Crystal	Space group	System	experiment	Theory	Remark	Result
Ga4N3As(0 1 0) surface	#8	6.7 Å slab	-	r2SCAN meta-GGA	-	CBM depth below vacuum 4.07 eV
W2NaRb3O8	#164	chlorine-for-oxygen substitution (ClO) (2-fold site), on 1 of 24 sublattice sites	-	r2SCAN meta-GGA	-	cell parameter a 6.185 Å; unit-cell parameter c 8.026 Å; ⟨d_NN⟩ at the dopant site 2.447 Å; ΔV_atom/V_atom 2.973 %
CaCrF5	C2/c	-	-	PBEsol+DMFT	-	maximum dynamically screened moment of a d shell in the paramagnetic state 2.932 μ_B; maximum instantaneous local moment of a d shell 3.014 μ_B
Ga2BN2P(1 0 0) surface	#44	9.6 Å slab	-	HISS	-	calculated band gap 2.98 eV
AgYSrSSe2(1 1 0) surface	#63	11.8 Å slab	-	r2SCAN meta-GGA	-	surface energy 0.70 J/m²
V3WRh8	C2/m	-	-	HSE06 hybrid DFT	doubtful: it includes the strain energy of another functional's geometry	formation enthalpy -0.35 eV per atom
orthorhombic BeSiN2	Pna21	-	volume 8.36 Å³/atom (diffraction)	DFT (PBEsol)	-	volume per atom 8.4 Å3/atom
In6AlPAs6	Imm2	-	-	r2SCAN meta-GGA	-	cell parameter a 4.247 Å; cell length b 29.84 Å; unit-cell parameter c 6.004 Å
BiAlF6	R-3	Sn substituting for Bi, 1 in 4	-	r2SCAN meta-GGA	-	net magnetic moment of the simulation cell (spin only) 1 μ_B; max. atomic spin moment m_s 0.307 μ_B
Al5Co4Ta(1 0 1) surface	#123	8.3 Å slab	-	vdW-DF	doubtful: it includes the strain energy of another functional's geometry	surface energy 2.45 J/m²
ZnTi2Sb3	#115	-	-	HSE06 hybrid DFT	-	density of states N(E) averaged over approximately E_F ± 0.4 eV 0.484 states/eV per atom
MoVNb2(1 1 0) surface	#216	8.9 Å slab	-	WC	-	density of states N(E) averaged over approximately E_F ± 0.2 eV 1.120 states/eV per atom